r²SCAN+rVV10 gives ilmenite SnTiO3 a cell volume per atom of 15.2 Å3/atom.

VASP (PBE, half hole) predicts that the H3CO-Si-CH2-Si-OCH3 dimer configuration (strain ε = −1%) has an O 1s binding energy shift of -0.20 eV and a shift in 2p binding energy of the Si atom on the right of 0.98 eV.

r2SCAN gives a (211) slab of PtMg2 (I4/mcm) a surface energy γ of 1.23 J/m².

r²SCAN+rVV10 predicts that AuLuSi (P-6m2) has a density of 11.81 g/cm^3, an energy relative to competing phases of -72 meV per atom, an atomization energy per atom of 5.24 eV per atom and a N(EF) of 0.13 per eV per atom.

r2SCAN gives Sn3Tl4Rh8Mg3 (P4/mmm) a cell volume per atom of 17.6 Å3/atom.

r2SCAN gives GaCuBa4Si2 (Cm) a cell volume per atom of 32.5 Å3/atom.

r2SCAN predicts that BaCu4S3 (P4/mmm) has a magnetic moment per atom of 0.00 μB per atom.

DD-r²SCANH with spin-orbit coupling gives MoLiNaO4 (Pnma) an Eg^dir − Eg (DD-r2SCANH) of 0.05 eV.

r2SCAN gives MgSrGeO4 (Pnma) a calculated band gap Eg of 4.19 eV.

r²SCAN+rVV10 gives a (001) slab of Sn5Nb2 (P-1) an electron work function of 4.50 eV.

r²SCAN+rVV10 predicts that PaCsO3 (Fd-3m) has an enthalpy of formation of -3.34 eV per atom.

Our DFT code (r²SCAN) predicts that GaSe, doped with 10^16.5 cm⁻³ Cd, grown at 900 °C with anion share 0.7 has a log10 of the free hole concentration p in cm⁻³ of 16.35, a common logarithm of the solubility per cubic centimeter of 18.47 and a supersaturation (μ − μ_sat) of -0.604 eV.

PBE gives rock-salt ZrN a cell volume per atom of 12.1 Å3/atom. In the lab, it shows a volume of 11.99 Å³/atom (diffraction).

r2SCAN gives thortveitite-type V2Cd2O7 an enthalpy of formation of -2.17 eV per atom.

r2SCAN gives KNaMg2H6 (R32) a magnetic moment per atom of 0.00 μB per atom.

r2SCAN predicts that a (110) slab of AlCa6SbO2 (Fm-3m) (another cut) has a surface energy γ of 1.21 J/m².